Heusler Co2VGa
functional: BEEF-vdW
total magnetic moment per atom: 0.50 Bohr magnetons per atom
measured: saturation moment per atom = 0.4825 μB (L2_1 cubic full Heusler, 0 K, vibrating sample magnetometry)

defect chalcopyrite mercury selenogallate in No. 82
functional: HSE06+D3
cell length a: 5.679 Å
c-axis lattice parameter: 10.716 Å
measured: a = 5.715, c = 10.78 Å (defect chalcopyrite, 298 K)

szomolnokite (FeSO4·H2O) in No. 15
functional: PBE+D3
remark: D3 may have made this false
C33: 69.0 GPa
C44: 24.7 GPa
C66: 27.6 GPa

antiferroelectric orthorhombic lead hafnium oxide
functional: vdW-DF3-opt2
cell volume per atom: 14.1 Å^3/atom
measured: volume = 14.12 Å³/atom (diffraction)

monazite-type strontium chromate(VI)
functional: PBEsol
formation energy: -2.45 eV/atom
measured: formation enthalpy = -1435 kJ/mol (monoclinic)

Na1 O6 Si2 V1 in No. 15
functional: HSE06+D3
remark: in its own antiferromagnetic order
total magnetic moment per atom: 0.00 Bohr magnetons per atom

In1 K1 O6 Te2 in No. 62
functional: vdW-DF-cx
formation energy: -1.42 eV/atom

ThOS (thorium oxide sulfide) in No. 129
functional: revTPSS
theoretical energy band gap: 1.07 eV
measured: band gap = 2.22 eV (single crystal, single-crystal optical absorption)

Nb2 S11 Tl4 in No. 2, on the r2SCAN+rVV10 structure
functional: G0W0@PBE
theoretical energy band gap: 2.00 eV

spinel cadmium dichromium tetraoxide, on the r2SCAN+U structure
functional: r2SCAN+U with independent particles and r2SCAN+U's gap
clamped-ion dielectric permittivity ε(∞): 5.00
measured: electronic permittivity = 4.6 (cubic spinel, single crystal, infrared reflectivity fit)

Cu1 K2 Nb1 S4 in No. 70
functional: AM05
cell length a: 5.509 Å
length of lattice vector b: 13.274 Å
c-axis lattice parameter: 23.410 Å
measured: a = 5.585, b = 13.132, c = 23.126 Å (diffraction, on the paper's own axes)

ZnBr2 (zinc(II) bromide) in No. 142
functional: MS2
cell volume per atom: 32.2 Å^3/atom
measured: volume = 29.42 Å³/atom (diffraction)